Computed values

## tetragonal rubidium manganese bromide (Rb$_{2}$MnBr$_{4}$) (I4/mmm), lattice fixed to that of Rb$_{2}$MnCl$_{4}$
DFT (LDA) results
total magnetic moment per atom: 0.7 μB/atom

## tetragonal intermetallic Fe$_{5}$Pb (P4/mmm), ferromagnetic (110) planes stacked antiferromagnetically
DFT-PBEsol results
total magnetic moment per atom: 0.0 μB/atom

## tetragonal CoZrF$_{6}$ (cobalt hexafluorozirconate) (I4/m)
DFT-HSE06 results
total magnetic moment per atom: 0.4 μB/atom

## cubic BaFeO$_{3}$
DFT-r2SCAN results
total magnetic moment per atom: 0.8 μB/atom
expt.: saturation moment per atom 0.7 μB (cubic perovskite, powder, in a saturating field, magnetisation)

## hexagonal NbRe$_{3}$S$_{2}$Se$_{6}$ (P$\bar{6}$m2)
rev-vdW-DF2 results
total magnetic moment per atom: 0.1 μB/atom

## Hf3TiFe2 (Amm2), on the lattice of Hf3TiRu2
BLYP results
total magnetic moment per atom: 0.2 μB/atom

## tetragonal intermetallic Pt$_{5}$Co$_{2}$Sn (I4/mmm)
DFT-r2SCAN results
total magnetic moment per atom: 0.6 μB/atom

## hexagonal intermetallic Co$_{3}$Ni (P6$_{3}$/mmc), uniaxial strain ε = -0.8% along [1$\bar{1}$00]
DFT-r2SCAN results
total magnetic moment per atom: 1.5 μB/atom

## Fe3Si (Fm-3m), -3% uniaxial strain along [111]
DFT-HSE06 results
total magnetic moment per atom: 2.0 μB/atom
expt.: unstrained Fe3Si (DO3, Fm-3m): saturation moment per atom 1.2 μB (extrapolated to 0 K)

## SrPdFeBi2 (F222)
MS-B86bl results
total magnetic moment per atom: 0.0 μB/atom

## Mn3B7O13Br (F-43c), spins parallel
TASK results
total magnetic moment per atom: 0.6 μB/atom

## cubic hafnium manganese iridium germanide (HfMnIrGe) (F$\bar{4}$3m), lattice fixed to that of TiMnIrGe
DFT (LDA) results
total magnetic moment per atom: 0.0 μB/atom

## Ni (R-3m)
DFT (LDA) results
total magnetic moment per atom: 0.6 μB/atom
expt.: Ni (Fm-3m): saturation moment per atom 0.6 μB (bulk)

## tetragonal calcium rhodium oxide (Ca$_{2}$RhO$_{4}$) (I4/mmm)
LAK results
total magnetic moment per atom: 0.1 μB/atom

## cubic intermetallic TiMn$_{2}$ (Fd$\bar{3}$m), tetrahedral spin order
DFT-PBEsol results
total magnetic moment per atom: 0.0 μB/atom

## tetragonal intermetallic Fe$_{3}$Cu (P4/mmm), lattice fixed to that of Fe$_{3}$Ir
DFT-PBEsol results
total magnetic moment per atom: 1.9 μB/atom

## V2MoO6 (P-31m), +3.6% biaxial strain in the (0001) plane
DFT-HSE06 results
total magnetic moment per atom: 0.4 μB/atom

## orthorhombic intermetallic Mn$_{5}$Ni$_{7}$ (Cmmm)
DFT-r2SCAN results
total magnetic moment per atom: 2.0 μB/atom

## orthorhombic intermetallic MnPd$_{11}$ (Immm), (001)-plane biaxial strain: -0.8%
DFT-PBEsol results
remark: not the ground state
total magnetic moment per atom: 0.4 μB/atom

## trigonal Sr$_{2}$CoZnO$_{2}$Te$_{2}$ (P3m1)
DFT-PBEsol results
total magnetic moment per atom: 0.3 μB/atom

## rhombohedral intermetallic Fe$_{3}$Zn (R$\bar{3}$m)
optPBE-vdW results
total magnetic moment per atom: 1.0 μB/atom

## MnPd5Sb (P4/mmm)
DFT-PBEsol results
total magnetic moment per atom: 0.6 μB/atom

## triclinic intermetallic MnCoPd$_{2}$Ni$_{8}$ (P$\bar{1}$), (001)-plane biaxial strain: +0.8%
DFT-r2SCAN results
total magnetic moment per atom: 1.0 μB/atom

## CsMnSb (P4/nmm), on the lattice of RbMnSb
DFT-PBEsol results
total magnetic moment per atom: 0.0 μB/atom

## cubic intermetallic MnNiZn$_{6}$ (Fm$\bar{3}$m)
DFT-PBEsol results
remark: not the ground state
total magnetic moment per atom: 0.2 μB/atom

## trigonal barium iridium platinum oxide (BaIrPtO$_{6}$) (P312), (0001)-plane biaxial strain: +0.5%
DFT-PBEsol results
total magnetic moment per atom: 0.2 μB/atom

## orthorhombic cesium cobalt zirconium fluoride (CsCoZrF$_{7}$) (Cmcm)
PBE+U results
total magnetic moment per atom: 0.3 μB/atom

## triclinic C$_{12}$H$_{12}$Br$_{2}$Cl$_{2}$CuN$_{2}$ (P$\bar{1}$), (001)-plane biaxial strain: +1.5%
r²SCAN+D4 results
total magnetic moment per atom: 0.0 μB/atom

## tetragonal intermetallic Pt$_{2}$CoAl$_{2}$ (I4/mmm)
PBEsol+SOC results
total magnetic moment per atom: 0.3 μB/atom

## tetragonal intermetallic MnFe$_{2}$Co (I4/mmm)
DFT-HSE06 results
remark: doubtful: it relaxed to a cell whose proportions differ from the given one's by over 8%
total magnetic moment per atom: 3.0 μB/atom

## orthorhombic zirconium niobium chromium nitride (ZrNb$_{3}$CrN$_{5}$) (Imm2)
DFT-PBEsol results
total magnetic moment per atom: 0.2 μB/atom

## tetragonal intermetallic RhCo$_{3}$Ni$_{2}$Pt$_{6}$ (I4/mmm)
DFT-r2SCAN results
total magnetic moment per atom: 1.0 μB/atom